Q: What does r²SCAN+D3(BJ) give for gallium replacing tellurium in Bi<sub>2</sub>TeO<sub>5</sub> (Aem2) (1 in 4)?
A: The lattice constant a is 11.29 Å, the lattice constant b is 16.41 Å, the lattice constant c is 5.488 Å, the mean distance from the doped site to its 3 nearest neighbours is 1.835 Å and the change in volume per atom is -3.060 %.

Q: What does r²SCAN+D3(BJ) give for Ga<sub>2</sub>TeSe (P-6m2)?
A: The lattice constant a is 3.922 Å and the lattice constant c is 16.48 Å.

Task: estimate the DFT-r2SCAN result for aluminum replacing gallium in GaY<sub>4</sub>TeSe<sub>2</sub> (P2/m) (1 in 4).
Answer: lattice constant a 7.270 Å, lattice constant b 4.119 Å, lattice constant c 7.364 Å, mean distance from the doped site to its 6 nearest neighbours 2.941 Å and change in volume per atom 0.267 %

Q: What does DFT-r2SCAN give for iron replacing iridium in IrSr<sub>3</sub>LiO<sub>6</sub> (R-3c) (1 in 4)?
A: The lattice constant a is 9.595 Å, the lattice constant c is 11.07 Å, the mean distance from the doped site to its 6 nearest neighbours is 1.883 Å and the change in volume per atom is -1.176 %.

Q: What does DFT-r2SCAN give for carbon replacing germanium in SnGeSi (I-4m2) (25% C)?
A: The lattice constant a is 4.028 Å, the lattice constant c is 17.08 Å, the mean distance from the doped site to its 4 nearest neighbours is 2.142 Å and the change in volume per atom is -9.730 %.

Q: What does DFT-r2SCAN give for gallium replacing tin (7-fold site) in Sn<sub>4</sub>NiPd<sub>2</sub> (R-3m) (1 in 16)?
A: The lattice constant a is 4.177 Å, the lattice constant c is 27.72 Å, the mean distance from the doped site to its 7 nearest neighbours is 2.798 Å and the change in volume per atom is -1.401 %.

Task: estimate the DFT-r2SCAN result for In<sub>6</sub>PAs<sub>4</sub>Sb (P3m1).
Answer: lattice constant a 4.346 Å and lattice constant c 21.37 Å

Task: estimate the DFT-r2SCAN result for molybdenum replacing iron (next to 4 Fe and 8 Ni) in Ni<sub>2</sub>PdPt<sub>2</sub>Fe<sub>5</sub> (P4mm) (10% Mo).
Answer: lattice constant a 2.663 Å, lattice constant c 18.32 Å, mean distance from the doped site to its 12 nearest neighbours 2.599 Å and change in volume per atom 1.125 %

Q: What does DFT-r2SCAN give for cobalt replacing chromium (site 2 of 3) in Cr<sub>2</sub>Se<sub>3</sub> (P-31c) (1 in 16)?
A: The lattice constant a is 6.322 Å.

Q: What does r²SCAN+D3(BJ) give for Mn<sub>2</sub>NbS<sub>6</sub> (C2/m)?
A: The lattice constant a is 12.99 Å, the lattice constant b is 3.347 Å, the lattice constant c is 8.045 Å, the density is 3.951 g/cm³, the mean distance to the nearest neighbour is 2.346 Å and the β of the conventional cell is 108.2 °.

Q: What does DFT-r2SCAN give for antimony replacing phosphorus in Y<sub>4</sub>AsPSe<sub>2</sub> (P2/m) (1 in 4)?
A: The lattice constant a is 7.086 Å, the lattice constant b is 4.092 Å, the lattice constant c is 7.126 Å, the mean distance from the doped site to its 6 nearest neighbours is 2.972 Å and the change in volume per atom is 1.873 %.

Q: What does DFT-r2SCAN give for In substituting for Al (next to 12 Al) in Cu2Al5 (R-3m) (1 in 35)?
A: The lattice constant a is 2.799 Å, the lattice constant c is 45.38 Å, the mean distance from the doped site to its 12 nearest neighbours is 2.883 Å and the change in volume per atom is 1.325 %.

Task: estimate the DFT-HSE06 result for tungsten replacing aluminum in AlYO<sub>3</sub> perovskite (1 in 8).
Answer: lattice constant a 5.408 Å, lattice constant b 7.424 Å, lattice constant c 5.198 Å, mean distance from the doped site to its 6 nearest neighbours 2.067 Å and change in volume per atom 3.019 %

Task: estimate the DFT-r2SCAN result for Al<sub>2</sub>CuRh<sub>3</sub> (P4/mmm).
Answer: lattice constant a 2.968 Å, lattice constant c 8.889 Å, density 9.040 g/cm³, mean distance to the nearest neighbour 2.546 Å and mean distance from Cu to its 14 nearest neighbours 2.742 Å

Q: What does DFT-PBEsol give for sulfur replacing fluorine (2-fold site) in Zn<sub>2</sub>SiF<sub>8</sub> (C2/m) (1 in 24)?
A: The lattice constant a is 8.679 Å, the lattice constant b is 6.550 Å, the lattice constant c is 4.913 Å, the mean distance from the doped site to its nearest neighbour is 2.175 Å and the change in volume per atom is 16.07 %.

Task: estimate the DFT-r2SCAN result for BaIn2As2 (P2/m).
Answer: lattice constant a 10.37 Å, lattice constant b 4.335 Å and lattice constant c 13.45 Å
Experimentally, BaIn2As2 (P2/m) has a = 10.275, b = 4.301, c = 13.332 Å (monoclinic EuGa2P2 type, single crystal, 200 K, single-crystal X-ray diffraction, on the paper's own axes).

Task: estimate the DFT-r2SCAN result for manganese replacing vanadium (site 1 of 3) in Al<sub>2</sub>V<sub>3</sub>Ti<sub>5</sub>N<sub>6</sub> (P3m1) (16.7% Mn) (remark: doubtful).
Answer: lattice constant a 2.961 Å

Task: estimate the DFT-r2SCAN result for AlIn<sub>3</sub>PAs<sub>3</sub> (Pm).
Answer: lattice constant a 7.274 Å, lattice constant b 4.207 Å and lattice constant c 7.291 Å

Task: estimate the DFT-r2SCAN result for AgPd<sub>5</sub>Ca<sub>6</sub> (Cmmm).
Answer: lattice constant a 5.004 Å, lattice constant b 15.01 Å and lattice constant c 7.043 Å

Task: estimate the r²SCAN+D3(BJ) result for TiZr<sub>2</sub>Te<sub>6</sub> (C2/m).
Answer: lattice constant a 15.02 Å, lattice constant b 3.912 Å, lattice constant c 9.516 Å, density 6.209 g/cm³, mean distance to the nearest neighbour 2.833 Å and β of the conventional cell 107.7 °

Q: What does DFT-r2SCAN give for cadmium replacing gallium in GaCr<sub>4</sub>W (F-43m) (1 in 4)?
A: The lattice constant a is 6.744 Å, the mean distance from the doped site to its 16 nearest neighbours is 2.845 Å and the change in volume per atom is 1.258 %.

Q: What does DFT-r2SCAN give for oxygen replacing germanium in pyrite-type GeN<sub>2</sub> (Pa-3) (1 in 16)?
A: The lattice constant a is 4.682 Å, the mean distance from the doped site to its 6 nearest neighbours is 2.092 Å and the change in volume per atom is 0.253 %.

Task: estimate the DFT-r2SCAN result for Zr<sub>3</sub>SiC (Cmcm).
Answer: lattice constant a 3.493 Å, lattice constant b 11.21 Å and lattice constant c 8.820 Å

Q: What does DFT-r2SCAN give for Au<sub>2</sub>CoLa<sub>5</sub> (Pbam)?
A: The lattice constant a is 9.036 Å, the lattice constant b is 12.84 Å, the lattice constant c is 4.012 Å, the density is 8.190 g/cm³, the mean distance to the nearest neighbour is 2.895 Å and the shortest distance between two atoms is 2.643 Å.

Task: estimate the DFT-r2SCAN result for gold replacing copper (next to 8 Cu) in β1-AlCu<sub>3</sub> (Fm-3m) (1 in 24).
Answer: lattice constant a 5.816 Å, mean distance from the doped site to its 8 nearest neighbours 2.603 Å and change in volume per atom 1.758 %

Q: What does r²SCAN+D3(BJ) give for Bi substituting for Sb (site 2 of 3) in Sb3Te2S (P-3m1) (1 in 18)?
A: The lattice constant a is 4.181 Å, the lattice constant c is 24.01 Å, the mean distance from the doped site to its 6 nearest neighbours is 2.988 Å and the change in volume per atom is 0.418 %.

Q: What does DFT-r2SCAN give for W substituting for Ta in TaSi2 (P3112) (1 in 9)?
A: The lattice constant a is 4.763 Å, the lattice constant c is 6.547 Å, the mean distance from the doped site to its 10 nearest neighbours is 2.674 Å and the change in volume per atom is -0.857 %.

Task: estimate the DFT-r2SCAN result for Sr<sub>4</sub>SbP<sub>2</sub> (I-42d).
Answer: lattice constant a 9.567 Å and lattice constant c 9.439 Å

Q: What does r²SCAN+rVV10 give for r-BN (R3m)?
A: The lattice constant a is 2.500 Å and the lattice constant c is 9.759 Å.
Experiment gives it a = 2.504, c = 10.01 Å (r-BN).

Q: What does DFT-HSE06 give for tellurium replacing lutetium in M-type TaLuO<sub>4</sub> (C2/c) (1 in 4)?
A: The lattice constant a is 6.848 Å, the lattice constant b is 11.06 Å, the lattice constant c is 4.968 Å, the mean distance from the doped site to its 8 nearest neighbours is 2.432 Å and the change in volume per atom is 2.605 %.

Q: What does DFT-r2SCAN give for Zn substituting for Si in Cu2CdSiSe4 (Pmn21) (1 in 4)?
A: The lattice constant a is 8.010 Å, the lattice constant b is 6.839 Å, the lattice constant c is 6.592 Å, the mean distance from the doped site to its 4 nearest neighbours is 2.419 Å and the change in volume per atom is 0.712 %.

Task: estimate the DFT-r2SCAN result for AgSn2Se3 (Immm).
Answer: lattice constant a 4.134 Å, lattice constant b 5.756 Å, lattice constant c 12.32 Å, density 6.593 g/cm³, mean distance to the nearest neighbour 2.878 Å and shortest distance between two atoms 2.878 Å